Calculated properties

According to SCAN+rVV10, gamma-TaNO (uniaxial strain ∥ [001]: -4.5%, transverse dimensions constant) has a calculated direct band gap of 2.724 eV. Experimentally, unstrained TaNO (C2/m) has a smallest direct gap of 2.59 eV (powder, optical).
At the GFN1-xTB (tight binding) level, ZrTi2Se6 [R-3] (+1.5% biaxial strain in the (0001) plane) (remark: doubtful: it relaxed to a cell whose proportions differ from the given one's by over 8%) shows a volume per atom of 21 Å³ per atom.
According to DFT-r2SCAN, monoclinic Cs2MoO2S2 [C2/c] (-2.4% (001) biaxial strain) has a lattice parameter a of 11.69 Å, a cell parameter along the b axis of 7.547 Å, a cell length c of 10.12 Å, a volumetric mass density of 3.856 g/cm^3, an avg. NN distance rNN of 2.254 Å and a minimum distance from Cs to its nearest neighbors of 3.048 Å.
According to DFT-r2SCAN, rhombohedral Sc3Sb2 [R-3m] has a minimum optical phonon frequency ω_min at the Γ point (imaginary modes negative) of 49.84 cm^-1.
At the DFT-PBEsol level, rock-salt BaO [Fm-3m] (remark: without LO-TO splitting) shows a highest optical phonon frequency at Γ of 95 cm^-1. In experiments on BaO (Fm-3m), the highest zone-centre phonon is 146 cm⁻¹ (infrared TO mode).
At the r2SCAN+SOC level, orthorhombic TiCu2 [Cmcm] shows an electronic DOS in a window of about ±0.4 eV centered on the Fermi energy of 0.544 states/eV per atom.
At the DFT (LDA) level, monoclinic Sr2InBiO6 [C2/m] shows a calculated direct band gap of 0.900 eV.
At the DFT-r2SCAN level, rhombohedral CrAlF6 [R-3] shows a formation energy per atom of -3.5 eV atom⁻¹.
According to evGW@r2SCAN, rhombohedral MgLa2GeO6 [R-3] has a calculated energy band gap of 8.4 eV.
At the DD-PBE0 level, orthorhombic BaLaAuS2Se [Cmcm] shows a calculated energy band gap of 2.5 eV.
At the DFT-r2SCAN level, tetragonal Mg3Cu2Sn [P4/mmm] shows a formation energy per atom of -0.1 eV atom⁻¹.
According to DFT (LDA), hexagonal titanium carbide (TiC) [P-6m2] (remark: doubtful) has an average electron speed at the Fermi level of 2.464 10⁵ m/s.
At the r2SCAN+D3(BJ) level, hexagonal Ca3Zn [P-6m2] shows an electronic DOS in a window of about ±0.2 eV centered on the Fermi energy of 1.056 states/eV per atom.
According to rVV10, hexagonal Re3N [P-6m2] (remark: doubtful: it includes the strain energy of another functional's geometry) has a formation energy per atom of 0.0 eV atom⁻¹.
According to optB86b-vdW, hexagonal Ti2CSi [P6_3/mmc] ((0001) in-plane biaxial strain of +1.5%, no out-of-plane cell relaxation) has an electronic DOS in a window of about ±0.2 eV centered on the Fermi energy of 0.407 states/eV per atom, a strain energy per atom of 6.639 meV atom⁻¹ and an average in-plane stress (tensile positive) of 5.465 GPa.
At the PET-OMat-S (machine-learned potential) level, trigonal Ti2CuAl3 [P3m1] shows a formation energy per atom of -0.1 eV atom⁻¹.
At the DFT (LDA) level, monoclinic KNaZnS2 [C2/c] (remark: doubtful: it includes the strain energy of another functional's geometry) shows a formation energy per atom of -1.1 eV atom⁻¹.
According to DFT-r2SCAN, monoclinic Mg2La2Au2Si3Ge [C2] has a volume per atom of 20 Å³ per atom.
At the HSE06+D3(BJ) level, Zr4N4At3Br [Fmm2] shows a calculated direct band gap of 1.702 eV.
At the rev-vdW-DF2 level, tetragonal Ta3In [P4/mmm] ((100) in-plane biaxial strain of +2.4%, no out-of-plane cell relaxation) shows a calculated energy band gap of 0.0 eV.
At the PET-MAD-S 1.6 (machine-learned potential) level, trigonal LaYCu2Ga2 [P-3m1] shows a bulk modulus of 68 GPa.
At the SevenNet-0 (machine-learned potential) level, HfZrMoCu [P4mm] (remark: doubtful: it relaxed to a cell whose proportions differ from the given one's by over 8%) shows an elastic stiffness constant C44 of 13.83 GPa, a polycrystalline Poisson's ratio ν (Hill average) of 0.424, a vL (polycrystal) of 3.610 km s⁻¹, a vt (polycrystal) of 1.308 km s⁻¹ and a Debye characteristic temperature from elastic data of 168.1 K.
According to r2SCAN+SOC, tetragonal YCo2Ag [P4/mmm] has an electronic DOS in a window of about ±0.2 eV centered on the Fermi energy of 0.610 states/eV per atom, a largest single-site spin moment (m_max) of 1.255 Bohr magnetons and a maximum on-site orbital magnetic moment (absolute value) of 0.080 Bohr magnetons.
According to GLLB-SC, tetragonal BeZnS2 [I-42d] has a CBM effective mass of 0.42 m₀.
At the DFT-PBEsol level, orthorhombic LaInSb2Te6 [Imm2] shows a volumetric mass density of 6.511 g/cm^3, an avg. NN distance rNN of 3.088 Å, a lattice parameter a of 4.407 Å, a cell parameter along the b axis of 6.198 Å, a cell length c of 23.58 Å and an average nearest-neighbor distance at the 6-coordinate La site of 3.186 Å.
According to DFT (LDA), rhombohedral RbKPtH2 [R3m] has an elastic stiffness constant C33 of 33.97 GPa, an elastic stiffness constant C44 of 5.65 GPa, a polycrystalline Poisson's ratio ν (Hill average) of 0.347, a vL (polycrystal) of 2.479 km s⁻¹, a vt (polycrystal) of 1.199 km s⁻¹ and a Debye characteristic temperature from elastic data of 138.6 K.
At the BLYP+SOC level, tetragonal Mg4AuAl [I422] shows a volume per atom of 21 Å³ per atom.
At the DFT-HSE06 level, stannite Cu2MnSnS4 [I-42m] (+1% biaxial strain in the (110) plane) shows a largest single-site spin moment (m_max) of 4.475 Bohr magnetons, a strain energy per atom of 1.517 meV atom⁻¹ and an average in-plane stress (tensile positive) of 1.168 GPa. In experiments on unstrained Cu2MnSnS4 (I-42m), the ordered moment is 4.28 μB (single crystal, for Mn, 2 K, single-crystal neutron diffraction).
At the AM05 level, rhombohedral Ga3Al2P3As2 [R3m] (remark: doubtful: it includes the strain energy of another functional's geometry) shows a formation energy per atom of -0.4 eV atom⁻¹.
At the DFT-PBEsol level, chalcopyrite BeSiN2 [I-42d] (-0.75% biaxial strain in the (100) plane) shows a strain energy per atom of 1.332 meV atom⁻¹ and an average in-plane stress (tensile positive) of -3.192 GPa.
At the DFT-r2SCAN level, monoclinic In2AlGaN2Sb2 [Pm] shows a volume per atom of 22 Å³ per atom.
At the DFT-r2SCAN level, orthorhombic Hf2TiZr6Ag3 [Cmmm] (+1.5% (001) biaxial strain) shows a minimum optical phonon frequency ω_min at the Γ point (imaginary modes negative) of 79.22 cm^-1.